Within r2SCAN+D4, As4OS5 (space group Cm, No. 8) is found to have a net magnetic moment μ of 0.0 μB/atom.

Within r2SCAN+U, Ra2TiReO6 (space group P4mm, No. 99) is found to have a net magnetic moment μ of 0.0 μB/atom.

Cr2Co3Ge2 (space group R3m, No. 160) was studied in r2SCAN, where its enthalpy of formation equals 0.0 eV/atom.

KMnHO (space group Pca21) was studied in r2SCAN+rVV10, where its net magnetic moment μ equals 0.0 μB/atom.

Within r2SCAN+rVV10, ZrSeS (space group P2_1/m, No. 11) is found to have a mass density of 4.59 g/cm3, a decomposition energy ΔE_d (compound minus competing phases) of 2 meV/atom and a cohesive energy per atom of 5.60 eV/atom.

Tl5Zn2F13 (space group I4/mmm) was studied in r2SCAN, where its net magnetic moment μ equals 0.0 μB/atom.

Li2Ni3GeO6 (space group P2/m) was studied in r2SCAN+U, where its V/N equals 9 Å³/atom.

KBe2(BO3)F2 (space group R32, No. 155) (gap: HSE06) was studied in the Bethe-Salpeter equation (on r2SCAN's bands), where its lowest singlet exciton binding energy from the Bethe–Salpeter equation equals 1.423 eV and its energy of the lowest singlet exciton relative to the lowest triplet equals 753.4 meV.

Within HSE06, Tl2CdGeTe4 (space group I-42m, No. 121) is found to have a theoretical minimum direct band gap of 0.76 eV.

Within PBEsol, Sc2RhPb (space group Fm-3m, No. 225) is found to have a mass density of 8.49 g/cm3 and a density of states at the Fermi level of 0.76 per eV per atom.

Rb2CrMnAs2 (space group Pccm, No. 49) was studied in r2SCAN+rVV10, where its enthalpy of formation equals -0.5 eV/atom.

Within r2SCAN, FeSi2 (space group Cmce, No. 64) is found to have a V/N of 12 Å³/atom. Experimentally, it has a volume of 12.54 Å³/atom (diffraction).

GdPt9 (space group R-3m, No. 166) was studied in PBE, where its G equals 46 GPa and its E-modulus equals 127 GPa.

Ni5In2Si6O20 (space group P-1, No. 2) was studied in r2SCAN+U, where its net magnetic moment μ equals 0.0 μB/atom.

LaNiSi3 (space group I4mm) was studied in r2SCAN, where its G equals 72 GPa and its E-modulus equals 180 GPa.

Within PBE, KLaTiO4 (space group P4/nmm) is found to have a V/N of 15 Å³/atom. As measured, it has a volume of 14.20 Å³/atom (298 K, diffraction).

CaPd3Ge2 (space group P6/mmm, No. 191) was studied in r2SCAN, where its net magnetic moment μ equals 0.0 μB/atom.

Within HSE06, Tl2HgTiSe4 (space group Fddd, No. 70) is found to have a theoretical minimum direct band gap of 2.22 eV.

Within r2SCAN+rVV10, RbGd2GaS5 (space group I4/mcm, No. 140) is found to have a mass density of 5.13 g/cm3, a decomposition energy ΔE_d (compound minus competing phases) of 94 meV/atom and a cohesive energy per atom of 4.89 eV/atom.

Within r2SCAN, NbRuAs (space group F-43m, No. 216) is found to have a V/N of 17 Å³/atom.

TiVCl6 (space group Pnn2, No. 34) was studied in PBE, where its max. atomic moment equals 2.05 Bohr magnetons, its magnetic polarization J equals 0.18 T and its FM stabilisation energy against the most favourable competing order equals 18 meV per magnetic atom.

RbMn3O6 (space group C2/m) was studied in r2SCAN+U, where its net magnetic moment μ equals 0.0 μB/atom.

Within HSE06, PbAuSiTe3 (space group C2/m, No. 12) is found to have a theoretical E_gap of 0.9 eV.

Within r2SCAN, Mn2NiIr (space group Pmmm, No. 47) is found to have a V/N of 13 Å³/atom.